| Compound | Space group | System | experiment | Functional | V/N [Å3/atom] |
|---|---|---|---|---|---|
| W₂SSe₃ | C2/m | - | - | r²SCAN+D3(BJ) | 19.9 |
| Fe₃AlSi | Pm-3m | - | - | PBE | 14.8 |
| VMo3N4 | P2/m | - | - | LDA | 9.3 |
| mercury(II) bromide | P4₂/nmc | - | HgBr2 (Cmc21): volume 32.73 Å³/atom (diffraction) | rev-vdW-DF2 | 33.2 |
| Sn₆GeSi₉ | R3m | - | - | PET-MAD-S 1.6 (machine-learned potential) | 25.5 |
| Hf₃Zr₂C₂N₃ | R3m | +0.8% (0001) biaxial strain | - | PBE | 12.4 |
| Pb₂VO₄ | P4₂/mbc | - | - | PBE+U | 16.7 |
| PbBi₂Te₄ | I-4m2 | - | - | optB88-vdW | 37.6 |
| TiSn₂S₃Se₃ | P3m1 | -2.4% [1-100] uniaxial strain | - | PBE+D3(BJ) | 22.4 |
| Ga₈P₇As | Cm | - | - | PBEsol | 20.5 |
| BaPbZr2O6 | P4mm | - | - | MS2 | 14.6 |
| InGaNAs | P3m1 | +3% [0001] uniaxial strain | - | PBEsol | 19.1 |